| Formula | Space group | Case | Method | Remark | Result | experiment |
|---|---|---|---|---|---|---|
| CuV3O8 | C2/m, #12 | +1% (010) biaxial strain | r2SCAN+D3(BJ) | doubtful: the result may have an error that comes from the set-up or the analysis | net magnetization 0.15 μB/atom | - |
| CuAl2-type Mo2B | - | +1.5% (100) biaxial strain | PBEsol | - | average volume per atom 12.2 A^3/atom | unstrained Mo2B (I4/mcm): volume 12.15 Å³/atom (diffraction) |
| Mo3SSe5 | Cm, #8 | -0.75% (001) biaxial strain | rev-vdW-DF2 | - | average volume per atom 19.8 A^3/atom | - |
| Ba2YFe3O8 | P4/mmm, #123 | - | r2SCAN | - | average volume per atom 13.0 A^3/atom | - |
| IrRh2Pt12 | I4/m, #87 | - | r2SCAN | - | optical reflectance for 589 nm light 78.20 %; n(589 nm) 2.109; k at 589 nm 5.389; n(193 nm) 1.108; k at 193 nm 1.350 | - |
| Hf5TaAg2 | P-4m2, #115 | - | HSE06 | - | near-Fermi-level density of states (DOS, window half-width ≈ 0.2 eV) 0.688 states/eV per atom | - |
| Ca6Pt2Au | P-31m | - | PBEsol | - | average volume per atom 31.4 A^3/atom | - |
| Mn3Si | Fm-3m | - | HISS | - | calculated energy gap 0.00 eV | band gap 0 eV (a metal, no gap) |